Simulation summary

Compound  Symmetry  System  Functional  Result  experiment
TiCuRu2  R3m, #160  -  PET-OMat-S (machine-learned potential)  lowest optical-branch frequency at the BZ center (negative for an imaginary mode) -43.47 cm⁻¹  -
ordered Mg0.5Zn0.5S0.75Se0.25  P1, #1  P1-type order, 67% pairs of dissimilar atoms  LAK  calculated electronic band gap 3.27 eV  -
Zn3Sb2  Pn-3m, #224  -  PBEsol  a 6.250 Å; ρ 5.981 g/cm³; mean nearest-neighbour distance 2.706 Å  Zn3Sb2 (phase not stated): density = 6.327 g/cm³
SrGa2HfO6  Imm2, #44  -  HSE06@PBE  calculated electronic band gap 4.72 eV  -
ScYN2  P4/mmm, #123  -  WC  formation energy from the elements -2.14 eV per atom  -
Pd4Se  P-421c  -1% biaxial strain in the (001) plane  PET-OMAD-S (machine-learned potential)  atomic volume 15.3 Å³ per atom  -
wurtzite AlN  P63mc  -2.4% biaxial strain in the (0001) plane  LDA  strain energy 19.32 meV atom⁻¹; average of the two in-plane principal stresses (tension taken as positive) -12.51 GPa  -
orthorhombic NiGe  -  -  r2SCAN  atomic volume 13.3 Å³ per atom  volume = 13.40 Å³/atom (diffraction)